{"formula": "AgLaZnIn2", "sg": "I4mm", "case": "on the lattice of MgLaZnIn2", "xc": "vdW-DF3-opt1", "calculated band gap [eV]": 0.00}
{"formula": "LaSc2Ga3", "sg": "P4/mmm", "case": "-0.8% biaxial strain in the (001) plane", "xc": "rev-vdW-DF2", "density of states within about 0.2 eV of the Fermi level [states/eV per atom]": 0.511, "energy relative to the unstrained cell [meV/atom]": 0.931, "mean in-plane stress, positive in tension [GPa]": -0.767}
{"formula": "rock-salt ScN", "case": "biaxially strained by +3% in the (110) plane, cell otherwise fixed", "xc": "PET-OMat-S (machine-learned potential)", "lowest optical phonon at the zone centre (negative if imaginary) [cm⁻¹]": 181.9}
{"formula": "Ba2Zn2AsSbF2", "sg": "P4mm", "case": "-0.5% uniaxial strain along [100]", "xc": "GAM", "remark": "without LO-TO splitting", "top optical phonon [cm⁻¹]": 240}
{"formula": "Mg2ZrO4", "sg": "C2/m", "xc": "SCAN", "mean electron mass [electron masses]": 0.81}
{"formula": "Cu2InBS4", "sg": "I-4", "xc": "PET-OMat-S (machine-learned potential)", "mean lattice thermal conductivity at 300 K [W/(m K)]": 2.776, "lattice thermal conductivity across the c axis at 300 K [W/(m K)]": 2.774, "lattice thermal conductivity along the c axis at 300 K [W/(m K)]": 2.780, "mean lattice thermal conductivity at 300 K with a single isotope of each element [W/(m K)]": 2.802}
{"formula": "ZnIn2Se4", "sg": "P-42m", "case": "+2% biaxial strain in the (001) plane, other dimensions held", "xc": "HSE06", "remark": "without LO-TO splitting", "top optical phonon [cm⁻¹]": 206}
{"formula": "ordered Zr0.5Ti0.5Te2", "sg": "P2/m", "case": "sheared by +1.8% between the [010] and [100] axes", "xc": "HSEsol", "remark": "doubtful", "density of states within about 0.2 eV of the Fermi level [states/eV per atom]": 0.232}
{"formula": "RbCoF6", "sg": "R-3m", "xc": "PBEsol", "volume [Å³ per atom]": 15.3}
{"formula": "RbLiZnS2", "sg": "C2/c", "xc": "r²SCAN+SOC", "volume [Å³ per atom]": 22.3}
{"formula": "Tl2GeCl5Br", "sg": "I4mm", "xc": "PET-OMAD-S (machine-learned potential)", "shear modulus (Hill average) [GPa]": 8.32, "Young's modulus (Hill average) [GPa]": 21.68, "elastic constant C11 [GPa]": 31.66, "elastic constant C12 [GPa]": 9.73, "elastic constant C13 [GPa]": 14.14, "elastic constant C33 [GPa]": 25.32}
{"formula": "Ti3Fe2Ga", "sg": "P4/mmm", "xc": "HSE06", "energy of formation [eV per atom]": -0.08}
{"formula": "ZrCuGe", "sg": "P6_3/mmc", "xc": "HSE06", "bulk modulus [GPa]": 140}
{"formula": "CuGa2AsSeS", "sg": "C222_1", "xc": "r²SCAN+D3(BJ)", "volume [Å³ per atom]": 20.7}
{"formula": "NS", "sg": "P21/c", "case": "at 6 GPa", "xc": "PBEsol+D4", "volume [Å³ per atom]": 12.7}
{"formula": "Ca4GeAs", "sg": "P4/mmm", "case": "same cell size and shape as Ca4SnAs", "xc": "PBEsol", "density of states within about 0.2 eV of the Fermi level [states/eV per atom]": 0.487, "Drude plasma energy (mean over directions) [eV]": 2.526, "Drude plasma energy (in the basal plane) [eV]": 2.450, "Drude plasma energy (along c) [eV]": 2.672, "resistivity times mean free path, ρλ (mean over directions) [10⁻¹⁶ Ω m²]": 30.29, "resistivity times mean free path, ρλ (in the basal plane) [10⁻¹⁶ Ω m²]": 32.83}
{"formula": "wurtzite BP", "sg": "P6_3mc", "case": "under uniaxial strain of -3.6% in the [0001] direction", "xc": "HSE06", "calculated band gap [eV]": 1.75, "measured": "unstrained BP (F-43m): band gap = 2.0 eV (300 K)"}
{"formula": "CaHfPt2Sn", "sg": "I-4m2", "xc": "vdW-DF3-opt2", "volume [Å³ per atom]": 21.7}
{"formula": "CaNiSn2Ge", "sg": "I4mm", "xc": "MACE-MPA-0 (machine-learned potential)", "lowest optical phonon at the zone centre (negative if imaginary) [cm⁻¹]": 74.71}
{"formula": "TiCu3", "sg": "P6_3/mmc", "xc": "r2SCAN", "energy of formation [eV per atom]": -0.02}
{"formula": "RbInO2", "sg": "R-3m", "xc": "PBEsol", "long-wavelength refractive index (mean over directions)": 2.030, "birefringence (extraordinary less ordinary index)": -0.137}
{"formula": "WRu5Al4", "sg": "P4/mmm", "xc": "r2SCAN", "remark": "without LO-TO splitting", "top optical phonon [cm⁻¹]": 343}
{"formula": "fluorite CdF2", "case": "under uniaxial strain of -2.25% in the [111] direction", "xc": "GW (G0W0 from HSE06)", "calculated smallest direct gap [eV]": 7.164, "measured": "unstrained CdF2 (Fm-3m): smallest direct gap = 8.4 eV"}
{"formula": "Ca4Sn2Te7Se", "sg": "Pm", "xc": "r2SCAN", "remark": "without LO-TO splitting", "top optical phonon [cm⁻¹]": 198}